We ran CHGNet 0.3.0 (machine-learned potential) on SiGe (space group P21/m) (+1.2% biaxial strain in the (001) plane) (remark: without LO-TO splitting) and found that its highest phonon wavenumber at q = 0 (without LO–TO splitting) is 346 cm⁻¹. When Si0.5Ge0.5 (diamond-type random alloy, Fd-3m) is measured, the highest zone-centre phonon is 490 cm⁻¹ (film, 300 K, Raman scattering).
When tetragonal gallium antimonide (GaSb) (space group No. 119) (-2.25% [110] uniaxial strain) is calculated with RPBE (remark: without LO-TO splitting), the highest phonon wavenumber at q = 0 (without LO–TO splitting) is 127 cm⁻¹. As measured, GaSb (F-43m) has a highest zone-centre phonon of 226 cm⁻¹ (by Raman scattering, on a bulk sample).
When Si3CO8 (space group C2) is calculated with DFT-PBEsol (remark: without LO-TO splitting), the highest phonon wavenumber at q = 0 (without LO–TO splitting) is 1175 cm⁻¹.
We ran PET-OMAD-S (machine-learned potential) on tetragonal PtAu (space group No. 123) (-0.5% equibiaxial strain in (110)) (remark: without LO-TO splitting) and found that its highest phonon wavenumber at q = 0 (without LO–TO splitting) is 178 cm⁻¹.
When cubic LiCuAl2 (space group No. 225) (lattice parameters set to LiPdAl2 values) is calculated with DFT-PBEsol (remark: without LO-TO splitting), the highest phonon wavenumber at q = 0 (without LO–TO splitting) is 413 cm⁻¹.
When trigonal K2CuClBr2 (space group No. 156) is calculated with PET-OMat-S (machine-learned potential) (remark: without LO-TO splitting), the highest phonon wavenumber at q = 0 (without LO–TO splitting) is 185 cm⁻¹.
When orthorhombic LuSbO4 (space group No. 18) is calculated with SevenNet-0+D3(BJ) (machine-learned potential) (remark: without LO-TO splitting), the highest phonon wavenumber at q = 0 (without LO–TO splitting) is 716 cm⁻¹.
We ran GFN1-xTB (tight binding) on monoclinic AlB5N3As3 (space group No. 5) (remark: without LO-TO splitting) and found that its highest phonon wavenumber at q = 0 (without LO–TO splitting) is 1288 cm⁻¹.
When YZnSn (space group Imma) is calculated with DFT-PBEsol (remark: without LO-TO splitting), the highest phonon wavenumber at q = 0 (without LO–TO splitting) is 250 cm⁻¹.
We ran PET-OMat-S+D3(BJ) (machine-learned potential) on C (space group Fd-3m) (+3% biaxial strain in the (110) plane, other dimensions held) (remark: without LO-TO splitting) and found that its highest phonon wavenumber at q = 0 (without LO–TO splitting) is 1249 cm⁻¹. In the lab, unstrained C (diamond, Fd-3m) shows a highest zone-centre phonon of 1332 cm⁻¹ (single crystal, T2g, Raman).
We ran MACE-MPA-0 (machine-learned potential) on hexagonal Ca3VCAs2 (space group No. 187) (remark: without LO-TO splitting) and found that its highest phonon wavenumber at q = 0 (without LO–TO splitting) is 307 cm⁻¹.
We ran DFT (LDA) on dhcp aluminum (space group No. 194) (under +2.25% shear between [1-100] and [11-20]) (remark: without LO-TO splitting) and found that its highest phonon wavenumber at q = 0 (without LO–TO splitting) is 321 cm⁻¹.
We ran MACE-MPA-0 (machine-learned potential) on HfZr2SiO8 (space group P-4m2) (remark: without LO-TO splitting) and found that its highest phonon wavenumber at q = 0 (without LO–TO splitting) is 704 cm⁻¹.
When orthorhombic Sr2SnNbO6 (space group No. 25) is calculated with SevenNet-0 (machine-learned potential) (remark: doubtful; without LO-TO splitting), the highest phonon wavenumber at q = 0 (without LO–TO splitting) is 618 cm⁻¹.
We ran DFT-PBEsol on titanium nitride (TiN) (remark: without LO-TO splitting) and found that its highest phonon wavenumber at q = 0 (without LO–TO splitting) is 537 cm⁻¹.
When GeSi3O8 (space group Cmmm) (+3% biaxial strain in the (010) plane, other dimensions held) is calculated with rigid-ion Morse (force field) (remark: without LO-TO splitting), the highest phonon wavenumber at q = 0 (without LO–TO splitting) is 956 cm⁻¹.
When tetragonal CsPbClBr2 (space group No. 123) is calculated with PBE+D3 (remark: without LO-TO splitting), the highest phonon wavenumber at q = 0 (without LO–TO splitting) is 154 cm⁻¹.
We ran GFN1-xTB (tight binding) on Ge5Si7 (space group P3m1) (remark: without LO-TO splitting) and found that its highest phonon wavenumber at q = 0 (without LO–TO splitting) is 425 cm⁻¹.
When trigonal Si3Ge2Sn (space group No. 156) is calculated with DFT (LDA) (remark: without LO-TO splitting), the highest phonon wavenumber at q = 0 (without LO–TO splitting) is 458 cm⁻¹.
When rhombohedral ordered HgS0.6Se0.4 (space group No. 160) is calculated with DFT (LDA) (remark: without LO-TO splitting), the highest phonon wavenumber at q = 0 (without LO–TO splitting) is 281 cm⁻¹.
When tetragonal YSi2NbO8 (space group No. 82) is calculated with SevenNet-0+D3(BJ) (machine-learned potential) (remark: without LO-TO splitting), the highest phonon wavenumber at q = 0 (without LO–TO splitting) is 847 cm⁻¹.
When rhombohedral CdZnAsBr (space group No. 160) is calculated with PBEsol+D3(BJ) (remark: without LO-TO splitting), the highest phonon wavenumber at q = 0 (without LO–TO splitting) is 251 cm⁻¹.
We ran MACE-MPA-0 (machine-learned potential) on Cu3Au-type La3In (-1% equibiaxial strain in (110)) (remark: without LO-TO splitting) and found that its highest phonon wavenumber at q = 0 (without LO–TO splitting) is 91 cm⁻¹.
When orthorhombic YSc2In2N5 (space group No. 44) is calculated with DFT (LDA) (remark: without LO-TO splitting), the highest phonon wavenumber at q = 0 (without LO–TO splitting) is 607 cm⁻¹.
When GeTi3O8 (space group P312) is calculated with rigid-ion Morse (force field) (remark: doubtful; without LO-TO splitting), the highest phonon wavenumber at q = 0 (without LO–TO splitting) is 1014 cm⁻¹.
When MgCd2Te3 (space group P3m1) (+2% biaxial strain in the (0001) plane) is calculated with DFT-PBEsol (remark: without LO-TO splitting), the highest phonon wavenumber at q = 0 (without LO–TO splitting) is 250 cm⁻¹.
We ran DFT-PBEsol on rocksalt tin telluride (space group No. 225) (remark: without LO-TO splitting) and found that its highest phonon wavenumber at q = 0 (without LO–TO splitting) is 35 cm⁻¹. Measurements on it find a zone-centre TO phonon of 3.2 meV, or 25.8 cm⁻¹ (rock salt, 4 K).
We ran PET-OMAD-S (machine-learned potential) on rhombohedral ordered Cd0.5Mg0.5S (space group No. 160) (remark: without LO-TO splitting) and found that its highest phonon wavenumber at q = 0 (without LO–TO splitting) is 331 cm⁻¹.
We ran PET-OMAD-S (machine-learned potential) on tetragonal LiBe2CdGe (space group No. 129) (remark: without LO-TO splitting) and found that its highest phonon wavenumber at q = 0 (without LO–TO splitting) is 529 cm⁻¹.
We ran MACE-MPA-0 (machine-learned potential) on MgIn2GeO6 (space group P4/mmm) (remark: without LO-TO splitting) and found that its highest phonon wavenumber at q = 0 (without LO–TO splitting) is 791 cm⁻¹.
We ran MACE-MPA-0 (machine-learned potential) on In2GeSiO7 (space group Cm) (remark: without LO-TO splitting) and found that its highest phonon wavenumber at q = 0 (without LO–TO splitting) is 1009 cm⁻¹.
When tetragonal ordered Sn0.25Si0.75 (space group No. 115) (lattice parameters set to GeSi3 values) is calculated with GFN1-xTB (tight binding) (remark: without LO-TO splitting), the highest phonon wavenumber at q = 0 (without LO–TO splitting) is 520 cm⁻¹.